Task: estimate the PBE result for BiSb3Se2Te4 (Cm, No. 8).
Answer: E_f -0.19 eV/atom

Q: What does MACE-MPA-0 (machine-learned potential) give for a neutral Ge-on-N antisite (site 2 of 4) in Mg2GeSiN4 (Pc) (32-atom cell, from the pure elements)?
A: The ΔE_f is 5.27 eV.

Task: estimate the PBE result for NPY2 (P4/mmm, No. 123).
Answer: theoretical density 4.874 g/cc, average nearest-neighbour interatomic distance 2.661 Å, avg. distance from N to its 6 NNs 2.667 Å and avg. distance from P to its 6 NNs 2.667 Å

Q: What does PBEsol give for AlCMnV (P-6m2, No. 187)?
A: The electronic DOS in a window of about ±0.4 eV centered on the Fermi energy is 0.741 states/eV per atom, the spin polarisation in the vicinity of the Fermi level is 4.02 % and the largest atomic spin magnetic moment is 1.182 μ_B.

When BN (P-6m2) is measured, the optical gap is 6.04 eV (deep-UV cryogenic micro-photoluminescence of the exciton).
Task: estimate the LDA result for BN (P-6m2).
Answer: theoretical largest gap near E_F 4.196 eV and theoretical ε(lowest unoccupied) − ε(highest occupied) 4.196 eV

Task: estimate the PBE+D3(BJ) result for an isolated sheet of ordered SnS0.25Se1.75 (Pm, No. 6) (2-layer slab) (remark: doubtful).
Answer: conduction band minimum below the vacuum level 5.32 eV

Task: estimate the PBE result for ordered In0.2Al0.8Sb (Imm2, No. 44).
Answer: a 4.463 Å, lattice constant b 22.30 Å and unit-cell edge length c 6.303 Å

Q: What does r2SCAN+rVV10 give for BiO6SbSr (P312, No. 149)?
A: The polycrystalline longitudinal sound velocity is 4.950 km s⁻¹, the S-wave velocity of the polycrystalline material is 2.654 km s⁻¹ and the Debye temperature (elastic) is 357.3 K.

Q: What does r²SCAN give for the point defect Al_Ni in Ni3O4Zn (R-3m, No. 166) (1 out of 12) (remark: doubtful: the moment doesn't fit the electron count, so bands are partly filled on this k-mesh)?
A: The total magnetization of the cell is 1.462 μ_B and the largest atomic spin magnetic moment is 1.555 μ_B.

Q: What does PBE give for ordered In0.25Ga0.25Al0.5Sb (I-42m, No. 121)?
A: The conduction-band effective mass is 0.03 m₀.

Experimentally, GaLiO2 (Pna21) has a volume of 10.75 Å³/atom (diffraction).
Task: estimate the PBEsol result for GaLiO2 (Pna21, No. 33).
Answer: cell volume per atom 10.8 Å³ per atom

Task: estimate the r²SCAN result for Ga substituting for Sn (site 1 of 2) in BeCdSn2P4 (I-4) (1 in 8).
Answer: energy of substitution -0.06 eV

Q: What does r²SCAN give for ordered Hf0.5Zr0.5C (P4/mmm, No. 123)?
A: The incompressibility is 238 GPa.

Q: What does PET-OMat-S (machine-learned potential) give for Li3Mg2 (C2/m, No. 12)?
A: The cell volume per atom is 20.7 Å³ per atom.

Task: estimate the PBEsol result for ordered CdSe0.5S0.5 (Cm, No. 8).
Answer: G_Hill 16.09 GPa, Hill Young's modulus E_H 44.07 GPa, ΔE_mix vs. P63mc CdSe and P63mc CdS 2.726 meV atom⁻¹, Voigt-Reuss-Hill Poisson ratio ν_VRH 0.370, polycrystalline longitudinal sound velocity 3.834 km s⁻¹ and S-wave velocity of the polycrystalline material 1.744 km s⁻¹

Q: What does PBE give for the neutral point defect v_Zn (site 2 of 6) in S5SeZn6 (P3m1, No. 156) (36-atom supercell, elemental reference states) (remark: doubtful: it includes the strain energy of another functional's geometry)?
A: The ΔE_f is 2.78 eV.

Experiment gives Ag (P63/mmc) a volume of 18.04 Å³/atom (diffraction).
Task: estimate the PBEsol result for 4H-Ag.
Answer: cell volume per atom 16.7 Å³ per atom

In the lab, SSe5Sn3 (alloy, P-3m1) shows an optical gap of 1.41 eV (300 K, piezoreflectance).
Q: What does PBE+D3(BJ) give for SSe5Sn3 (R3, No. 146)?
A: The theoretical energy band gap is 0.47 eV.

Task: estimate the HSE06 result for Tl4Ga4Se2TeS5 (Pm).
Answer: theoretical energy band gap 0.99 eV

Task: estimate the PBE result for the (11-20) surface of ordered LiTa0.5Nb0.5O3 (R-3, No. 148) (film thickness 7.8 Å).
Answer: conduction band minimum below the vacuum level 4.16 eV

Task: estimate the rev-vdW-DF2 result for ordered MoS1.5Se0.5 (P21/m, No. 11).
Answer: a 5.539 Å, lattice constant b 3.200 Å, unit-cell edge length c 12.56 Å, theoretical density 5.475 g/cc, average nearest-neighbour interatomic distance 2.429 Å and lattice angle β of the conventional cell 90.45 °

Task: estimate the PBE result for KSn3P3 (Pnma).
Answer: a 10.36 Å, lattice constant b 4.006 Å, unit-cell edge length c 19.88 Å, theoretical density 3.932 g/cc, average nearest-neighbour interatomic distance 2.680 Å and avg. distance from Sn to its 3 NNs 2.640 Å

Task: estimate the RPBE result for Co2Cu (I4/mmm).
Answer: electronic DOS in a window of about ±0.4 eV centered on the Fermi energy 0.968 states/eV per atom, spin polarisation in the vicinity of the Fermi level -65.35 % and largest atomic spin magnetic moment 1.623 μ_B

Q: What does PBEsol give for the (1 1 0) surface of BFeNi (Fmmm, No. 69) (film thickness 7.1 Å)?
A: The surface energy per unit area is 2.76 J m-2.